Benchmark for Lu2(CN2)3 (R-3c)

Volume. Measurements give 15.13 Å³/atom (293 K, diffraction). Calculations give 15.34 Å³/atom with SevenNet-l3i5 (machine-learned potential), 15.19 Å³/atom with r2SCAN meta-GGA, 15.48 Å³/atom with CAM-B3LYP, 15.43 Å³/atom with HSE06 hybrid DFT, 15.16 Å³/atom with r²SCAN+SOC, 14.86 Å³/atom with PET-OMAD-S (machine-learned potential), 15.2 Å³/atom with rev-vdW-DF2, 15.25 Å³/atom with r²SCAN-L, 15.28 Å³/atom with PET-MAD-S 1.6 (machine-learned potential), 14.63 Å³/atom with DFT-LDA and 15.07 Å³/atom with GGA-PBEsol.

Highest zone-center phonon (calculated without LO-TO splitting). Measurements give 2080 cm⁻¹ (infrared). Calculations give 2274 cm⁻¹ with r2SCAN meta-GGA, 2292 cm⁻¹ with SevenNet-l3i5 (machine-learned potential), 2245 cm⁻¹ with GGA-PBEsol and 2308 cm⁻¹ with HSE06 hybrid DFT.

Lattice constant c. In the lab it is 29.367 Å (293 K, diffraction). Calculations give 29.46 Å with r2SCAN meta-GGA and 29.38 Å with HSE06 hybrid DFT.

Lattice constant a. Measurements give 6.267 Å (293 K, diffraction). Calculations give 6.269 Å with r2SCAN meta-GGA and 6.327 Å with HSE06 hybrid DFT.